| compound | symmetry | method | volume per atom [Å³ per atom] | measured |
|---|---|---|---|---|
| InNb3O6 | P-1 | r²SCAN | 13.9 | - |
| Co$_3$Fe$_3$Si$_2$ | R3m | r²SCAN | 10.8 | - |
| Al2IrO5 | Pnna | r²SCAN | 9.5 | - |
| Sb$_2$B$_4$O$_{12}$C$_2$ | P-1 | r²SCAN+rVV10 | 11.8 | - |
| WAlAuO$_6$ | P2$_1$/c | r²SCAN | 11.9 | - |
| Ti$_2$ON$_2$ | Ibca | r²SCANh | 10.4 | - |
| InAuZn$_3$O$_5$ | P3m1 | r²SCAN | 12.9 | - |
| GaF$_3$ | P6$_3$22 | r²SCAN+U | 10.8 | GaF3 (R-3c): volume = 11.77 Å³/atom (293 K, diffraction) |
| Ga$_5$BaSi$_3$ | P4mm | r²SCAN | 22.4 | - |
| ScZn$_2$LiS$_4$ | P3m1 | r²SCAN+rVV10 | 18.6 | - |
| Si2CO2 | P21 | r²SCAN+rVV10 | 11.6 | - |
| NiMnCrNbTi | Cm | r²SCAN | 14.2 | - |
| AlCdGeAs$_3$ | I-42d | r²SCAN+rVV10 | 24.1 | - |
| InFeMg$_3$N$_4$ | P-42m | r²SCAN | 14.0 | - |
| Mn$_3$SrO$_4$ | P2$_1$ | r²SCAN+U | 12.8 | - |
| Ni$_2$BaCl$_6$ | P2$_1$/m | r²SCAN+U | 24.3 | - |